{"compound": "GeSi2O6", "space_group": "No. 21", "system": "biaxial ε_∥ = +1%, (001) plane", "method": "PET-OMat-S (machine-learned potential)", "ΔE vs. the undeformed cell [meV per atom]": 1.105, "avg. in-plane stress (+ = tension) [GPa]": 1.194}
{"compound": "LiMnPO4", "space_group": "R-3", "method": "PET-OMat-S (machine-learned potential)", "remark": "not the ground state", "ΔE relative to Pnma [meV per atom]": 80.56}
{"compound": "AgInV2O6", "space_group": "Cmcm", "method": "PBE+U", "magnetization M [μB per atom]": 0.00}
{"compound": "MgSn5O6", "space_group": "No. 8", "system": "at 3 gigapascals", "method": "PBE+D3(BJ)", "lowest ω_opt(Γ) (< 0 if imaginary) [cm-1]": 35.20}
{"compound": "HfNbTi2O8", "space_group": "No. 35", "method": "SCAN", "largest on-site spin moment [Bohr magnetons]": 0.384}
{"compound": "Ti2Ru4PtAl3", "space_group": "No. 160", "system": "under uniaxial strain of +3% in the [0001] direction, other dimensions fixed", "method": "PBEsol", "computed band-gap energy [eV]": 0.00}
{"compound": "AuTe2I", "space_group": "No. 51", "system": "biaxial ε_∥ = -2%, (001) plane", "method": "PBEsol", "average volume per atom [A^3/atom]": 29.3, "experiment": "unstrained AuTe2I (Pmma): volume = 30.24 Å³/atom (diffraction)"}
{"compound": "SiGe", "space_group": "P3m1", "method": "GFN1-xTB (tight binding)", "remark": "without LO-TO splitting", "highest phonon wavenumber at q = 0 (without LO–TO splitting) [cm-1]": 433, "experiment": "Si0.5Ge0.5 (diamond-type random alloy, Fd-3m): highest zone-centre phonon = 490 cm⁻¹ (film, 300 K, Raman scattering)"}
{"compound": "ordered Mg0.75Zn0.25O", "space_group": "No. 166", "system": "biaxial ε_∥ = -1.5%, (10-10) plane", "method": "PET-OMat-S+D3(BJ) (machine-learned potential)", "average volume per atom [A^3/atom]": 9.3}
{"compound": "KLiTaNbO6", "space_group": "No. 146", "method": "PW91", "effective mass of electrons [mₑ]": 0.94}
{"compound": "PdFe", "space_group": "No. 187", "method": "SevenNet-0 (machine-learned potential)", "lowest ω_opt(Γ) (< 0 if imaginary) [cm-1]": 103.4}
{"compound": "LiAgO", "space_group": "No. 216", "method": "LDA", "enthalpy of formation [eV atom⁻¹]": -0.79}
{"compound": "Ge3Si5", "space_group": "Pmm2", "method": "PBEsol", "first-shell Si bond distance (max.) [angstrom]": 2.405}
{"compound": "Pd5RuGe3", "space_group": "Amm2", "method": "PET-OMat-S (machine-learned potential)", "lowest ω_opt(Γ) (< 0 if imaginary) [cm-1]": 33.79}
{"compound": "ScNiB4", "space_group": "No. 55", "method": "PBE", "magnetization M [μB per atom]": 0.00}
{"compound": "NaAs", "space_group": "P4/mmm", "method": "PBE+D3", "average volume per atom [A^3/atom]": 19.5}
{"compound": "BaSrCd4Si4", "space_group": "No. 8", "method": "PBE+D3", "remark": "doubtful: it includes the strain energy of another functional's geometry", "enthalpy of formation [eV atom⁻¹]": -0.14}
{"compound": "L10 NiCu", "space_group": "P4/mmm", "system": "-1% uniaxial strain along [110]", "method": "LDA", "mean magnitude of the group velocity on the Fermi surface [10⁵ m/s]": 2.986, "ΔE vs. the undeformed cell [meV per atom]": 0.366, "axial stress under uniaxial loading (tensile positive) [GPa]": -1.054}
{"compound": "HfAl", "space_group": "No. 74", "method": "MACE-MPA-0 (machine-learned potential)", "average volume per atom [A^3/atom]": 18.9}
{"compound": "spinel CuCrTiS4", "space_group": "No. 74", "system": "biaxial ε_∥ = +1%, (100) plane", "method": "r2SCAN", "magnetization M [μB per atom]": 0.43}
{"compound": "zinc telluride (ZnTe)", "system": "(111) biaxial strain, ε_∥ = +2%, ε_⊥ = 0", "method": "PBE", "ΔE vs. the undeformed cell [meV per atom]": 7.012, "avg. in-plane stress (+ = tension) [GPa]": 1.925}
{"compound": "In2O2ClBr", "space_group": "Pmm2", "system": "+2.25% shear strain between [100] and [001]", "method": "PBE+D3(BJ)", "mean NN distance [angstrom]": 2.306, "shortest center-to-vertex distance in the In coordination polyhedron [angstrom]": 2.155, "first-shell In bond distance (max.) [angstrom]": 2.271}
{"compound": "GaBAs2", "space_group": "R3m", "system": "+2% biaxial strain in the (10-10) plane", "method": "CHGNet 0.3.0 (machine-learned potential)", "ΔE vs. the undeformed cell [meV per atom]": 4.228, "avg. in-plane stress (+ = tension) [GPa]": 1.498}
{"compound": "Na2MgZnAs2", "space_group": "P-4m2", "system": "-2% biaxial strain in the (001) plane", "method": "LDA", "ΔE vs. the undeformed cell [meV per atom]": 5.356, "avg. in-plane stress (+ = tension) [GPa]": -2.242}
{"compound": "Al2Ga4P3As3", "space_group": "No. 1", "system": "under uniaxial strain of -2% in the [010] direction", "method": "r2SCAN", "average volume per atom [A^3/atom]": 21.3}
{"compound": "Cd5ZnS5Se", "space_group": "No. 157", "method": "PBEsol", "remark": "without LO-TO splitting", "highest phonon wavenumber at q = 0 (without LO–TO splitting) [cm-1]": 299}
{"compound": "ordered Ge0.25Si0.75O2", "space_group": "No. 143", "method": "LDA", "computed minimum direct energy gap [eV]": 4.593}
{"compound": "YHg", "space_group": "No. 166", "method": "LDA", "enthalpy of formation [eV atom⁻¹]": -0.51}
{"compound": "InGaP2", "space_group": "P3m1", "method": "PET-MAD-S 1.6 (machine-learned potential)", "elastic stiffness constant C44 [GPa]": 31.65, "Poisson's ratio (Voigt–Reuss–Hill average)": 0.272, "H_V (empirical estimate) [GPa]": 5.763, "v_L (polycrystal) [km/s]": 5.228, "transverse elastic wave velocity in the polycrystal [km/s]": 2.926, "Debye temperature Θ_D from the average sound velocity [K]": 341.2}
{"compound": "LaRu2Cd2B", "space_group": "P4/mmm", "system": "+3% biaxial strain in the (001) plane", "method": "PBE", "average DOS within approximately ±0.2 eV of the Fermi level [states/eV per atom]": 0.562}
{"compound": "Ba2ZrTiO6", "space_group": "P4/mmm", "system": "at 16 GPa", "method": "rigid-ion Morse (force field)", "average volume per atom [A^3/atom]": 12.8}
{"compound": "HfMg2", "space_group": "Fd-3m", "method": "PBE", "remark": "doubtful: it includes the strain energy of another functional's geometry", "enthalpy of formation [eV atom⁻¹]": 0.24}